First-principles data

Q: What does HSE06 hybrid DFT give for a tellurium-on-arsenic substitution (Te$_{\mathrm{As}}$) in a sheet of GeAsSe (1/12 substitution)?
A: The theoretical widest gap near the Fermi level is 1.286 eV and the theoretical gap between filled and empty levels is 0.000 eV.

Task: estimate the HSE12 result for a sheet of HfZrTi2Se8.
Answer: theoretical widest gap near the Fermi level 0.906 eV and theoretical gap between filled and empty levels 0.906 eV

Q: What does HSE06 hybrid DFT give for In$_7$GaP$_6$As$_2$ [P3m1, No. 156]?
A: The theoretical widest gap near the Fermi level is 0.702 eV and the theoretical gap between filled and empty levels is 0.702 eV.

Task: estimate the HSE06 hybrid DFT result for boron on a lattice site (B$_{\mathrm{Si}}$) (site 7 of 7) in silicon (Si) [P222$_1$, No. 17] (1/36 substitution).
Answer: theoretical widest gap near the Fermi level 1.159 eV and theoretical gap between filled and empty levels 0.000 eV
When undoped Si (diamond structure, Fd-3m) is measured, the band gap is 1.12 eV.

Q: What does DFT-LDA give for neutral antisite aluminum on the phosphorus sublattice (Al$_{\mathrm{P}}$) (site 2 of 4) in GaAl$_4$P$_4$As [Cm, No. 8] (30-atom supercell) (remark: doubtful: the moment doesn't fit the electron count, so bands are partly filled on this k-mesh)?
A: The theoretical widest gap near the Fermi level is 0.535 eV and the theoretical gap between filled and empty levels is 0.000 eV.

Task: estimate the BEEF-vdW result for Ga2Al9InP6Sb6 [P1] (middle pair).
Answer: theoretical widest gap near the Fermi level 0.706 eV and theoretical gap between filled and empty levels 0.706 eV

Q: What does DFT (PBEsol) give for a strontium-for-rubidium substitution (Sr_Rb) in CuK2RbCs2Sb2 [R-3m, no. 166] (1 out of 4) (remark: doubtful: the moment doesn't fit the electron count, so bands are partly filled on this k-mesh)?
A: The theoretical widest gap near the Fermi level is 0.639 eV and the theoretical gap between filled and empty levels is 0.000 eV.

Task: estimate the SCAN result for an iridium-on-tantalum substitution (Ir$_{\mathrm{Ta}}$) in Li$_7$TaO$_6$ [R3, No. 146] (1/4 substitution).
Answer: theoretical widest gap near the Fermi level 2.604 eV and theoretical gap between filled and empty levels 0.000 eV

Q: What does HSE06 hybrid DFT give for Ba$_3$NiO$_4$ [R$\bar{3}$c, No. 167]?
A: The theoretical widest gap near the Fermi level is 3.535 eV, the theoretical gap between filled and empty levels is 3.535 eV and the largest spin moment on one atom is 1.509 μB.

Q: What does HSE06 hybrid DFT give for a neutral F interstitial in Li2MoOF5 [Cm] (27-atom cell) (remark: doubtful)?
A: The theoretical widest gap near the Fermi level is 2.704 eV.

Task: estimate the M06-SX result for a neutral sulfur vacancy (V$_{\mathrm{S}}$) (site 2 of 4) in MgCd$_5$S$_4$Te$_2$ [P3m1, No. 156] (36-atom supercell).
Answer: theoretical widest gap near the Fermi level 1.162 eV and theoretical gap between filled and empty levels 1.162 eV

Task: estimate the DFT-LDA result for neutral antisite antimony on the tellurium sublattice (Sb$_{\mathrm{Te}}$) (4-fold site) in a sheet of Sb$_2$Te$_5$ (35-atom supercell) (remark: doubtful: the moment doesn't fit the electron count, so bands are partly filled on this k-mesh).
Answer: theoretical widest gap near the Fermi level 0.690 eV and theoretical gap between filled and empty levels 0.000 eV

Task: estimate the HSE12 result for half-Heusler TiPtGe.
Answer: theoretical widest gap near the Fermi level 1.851 eV and theoretical gap between filled and empty levels 1.851 eV

Task: estimate the GW (G₀W₀@r2SCAN) result for V substituting for Sc in wolframite-type ScNbO4 [P2/c] (1 in 4).
Answer: theoretical widest gap near the Fermi level 2.151 eV and theoretical gap between filled and empty levels 2.151 eV
When undoped ScNbO4 (monoclinic wolframite-type, P2/c) is measured, the band gap is 4.8 eV (powder, UV-vis diffuse reflectance).

Task: estimate the HSE06 hybrid DFT result for W substituting for As in H6AsNO4 [I-42d] (1 in 4).
Answer: theoretical widest gap near the Fermi level 3.704 eV, theoretical gap between filled and empty levels 1.431 eV and net spin moment of the cell 1 μB

Q: What does HSE06 hybrid DFT give for a neutral native palladium interstitial (Pd$_{\mathrm{i}}$) in Pd$_3$Zn$_2$O$_8$ [C2/m, No. 12] (26-atom supercell)?
A: The theoretical widest gap near the Fermi level is 0.961 eV and the theoretical gap between filled and empty levels is 0.000 eV.

Task: estimate the DD-r2SCANH result for Al$_2$SnTe [I$\bar{4}$2d, No. 122].
Answer: theoretical widest gap near the Fermi level 1.662 eV and theoretical gap between filled and empty levels 1.662 eV

Q: What does r2SCAN meta-GGA give for a gallium-on-silicon substitution (Ga$_{\mathrm{Si}}$) in La$_3$CuSiS$_7$ [P6$_3$, No. 173] (1/4 substitution)?
A: The theoretical widest gap near the Fermi level is 2.091 eV and the theoretical gap between filled and empty levels is 0.000 eV.

Q: What does RS-DDH+SOC give for Sc4In2AlN7 [Imm2]?
A: The theoretical widest gap near the Fermi level is 2.268 eV and the theoretical gap between filled and empty levels is 2.268 eV.

Task: estimate the DD-RSH-CAM result for TiRuO$_3$ [R$\bar{3}$, No. 148].
Answer: theoretical widest gap near the Fermi level 1.908 eV and theoretical gap between filled and empty levels 1.908 eV

Q: What does r2SCAN meta-GGA give for a neutral oxygen vacancy (V$_{\mathrm{O}}$) (site 2 of 4) in Cu$_4$In$_3$GaO$_8$ [P2/m, No. 10] (32-atom supercell)?
A: The theoretical widest gap near the Fermi level is 1.060 eV and the theoretical gap between filled and empty levels is 1.060 eV.

Task: estimate the HSE06 hybrid DFT result for a neutral oxygen vacancy (V$_{\mathrm{O}}$) (4-fold site) in calcium tungstate (CaWO$_4$) [P2/c, No. 13] (24-atom supercell).
Answer: theoretical widest gap near the Fermi level 2.882 eV and theoretical gap between filled and empty levels 2.128 eV

Task: estimate the HSE06 hybrid DFT result for SnGe$_3$SeTe$_3$ [R3m, No. 160].
Answer: theoretical widest gap near the Fermi level 0.560 eV and theoretical gap between filled and empty levels 0.560 eV

Task: estimate the DSH result for neutral antisite silicon on the germanium sublattice (Si$_{\mathrm{Ge}}$) in SnGe$_4$SiN$_8$ [F$\bar{4}$3m, No. 216] (28-atom supercell).
Answer: theoretical widest gap near the Fermi level 3.706 eV and theoretical gap between filled and empty levels 3.706 eV

Task: estimate the DFT (PBEsol) result for a gold-on-copper substitution (Au$_{\mathrm{Cu}}$) in delafossite copper indium oxide [R$\bar{3}$m, No. 166] (1/7 substitution).
Answer: theoretical widest gap near the Fermi level 0.291 eV and theoretical gap between filled and empty levels 0.291 eV

Q: What does HSE06 hybrid DFT give for Br substituting for F in RbCl2F [Cm] (1 in 9)?
A: The theoretical widest gap near the Fermi level is 3.756 eV and the theoretical gap between filled and empty levels is 3.756 eV.

Q: What does HSE06 hybrid DFT give for Cd$_6$Hg$_2$PS$_7$ [Amm2, No. 38] (near configuration) (remark: doubtful: the moment doesn't fit the electron count, so bands are partly filled on this k-mesh)?
A: The theoretical widest gap near the Fermi level is 0.744 eV, the theoretical gap between filled and empty levels is 0.000 eV, the net spin moment of the cell is 1 μB and the largest spin moment on one atom is 0.197 μB.

Task: estimate the GW (G₀W₀@r2SCAN) result for a rhenium-on-manganese substitution (Re$_{\mathrm{Mn}}$) in K$_2$MnCl$_4$Br$_2$ [I4/mmm, No. 139] (1/4 substitution) (remark: doubtful).
Answer: theoretical widest gap near the Fermi level 2.216 eV

Task: estimate the HSE06 hybrid DFT result for a neutral oxygen vacancy (V$_{\mathrm{O}}$) (site 6 of 6) in Mg$_2$Al$_3$GaO$_8$ [Cm, No. 8] (56-atom supercell).
Answer: theoretical widest gap near the Fermi level 3.549 eV and theoretical gap between filled and empty levels 3.549 eV

Task: estimate the DFT (PBEsol) result for a phosphorus-on-oxygen substitution (P$_{\mathrm{O}}$) (site 1 of 4) in CaGa$_4$O$_7$ [C2/c, No. 15] (1/14 substitution) (remark: doubtful: the k-mesh, or the interpolation on it, may be too coarse).
Answer: theoretical widest gap near the Fermi level 0.310 eV

Q: What does HSE06 hybrid DFT give for a gallium-on-cadmium substitution (Ga$_{\mathrm{Cd}}$) in Cd$_2$ZnSe$_3$ [Imm2, No. 44] (1/10 substitution)?
A: The theoretical widest gap near the Fermi level is 1.474 eV and the theoretical gap between filled and empty levels is 0.000 eV.
In the lab, undoped Cd2ZnSe3 (alloy, P63mc) shows a band gap of 1.99 eV (295 K, photoluminescence).

Q: What does HSE06 hybrid DFT give for CdHg$_2$Te$_3$ [Pmm2, No. 25]?
A: The theoretical widest gap near the Fermi level is 0.422 eV and the theoretical gap between filled and empty levels is 0.422 eV.